Simulation summary

crystal, symmetry, system, method, remark, result, lab value
O4SiZn2-I, -, -, r2SCAN+rVV10, -, computed width of the largest electronic gap close to EF 3.451 eV; computed energy gap between occupied and unoccupied states 3.451 eV, band gap = 5.4 eV (willemite)
Al2Co2Ti (100) surface, "I4mm, no. 107", slab thickness = 11.2 Å, r2SCAN+rVV10, -, net spin moment 0.48 μ_B/atom, -
C2S2YZr3, "P3m1, no. 156", "P replacing C (next to 6 Zr), 1 out of 8", r2SCAN, -, ΔE_sub -0.24 eV, -
Al6Sb5As, P-62m, -, OFR2, -, formation energy from the elements -0.04 eV/atom, -
SSeSn, "P63mc, no. 186", "neutral Se self-interstitial, 24-atom cell, μi = μi(pure element)", HSE06+D3(BJ), doubtful: it includes the strain energy of another functional's geometry, energy of formation 2.06 eV, -
MgScGa, F-43m, -, GW (G₀W₀@r2SCAN), doubtful: the gap is so narrow that the bands may be crossed or inverted, computed Eg 0.14 eV, -
AgCrCs2CuTe4, "Cm, no. 8", -, AM05, -, computed Eg 0.00 eV, -
Cl2MgO8, "P21/c, no. 14", "S replacing O (site 4 of 4), 1 out of 32", DD-PBE0, -, computed width of the largest electronic gap close to EF 7.741 eV; computed energy gap between occupied and unoccupied states 7.741 eV, -
Ba5O14V5, "P-3m1, no. 164", "S replacing vanadium (site 2 of 3), 1 out of 5", PBEsol, doubtful, ΔE_sub 5.53 eV, -
F6Tl2Zr (10-10) surface, "P-3m1, no. 164", slab thickness = 5.3 Å, GW (G₀W₀@PBEsol), doubtful, computed smallest direct gap 9.082 eV, -
MnN3Sr3, "P63/m, no. 176", -, PBEsol, -, length of lattice vector a 7.596 Å; c 5.183 Å; D_calc 4.614 g/cm3; average nearest-neighbor distance 2.108 Å; minimum nearest-neighbour distance 1.714 Å, a = 7.642 Å
CuGe, "P63/mmc, no. 194", -, LDA, -, density of states within about 0.2 eV of the Fermi energy 0.336 states/eV per atom; ⟨vF⟩ 11.05 10⁵ m/s, -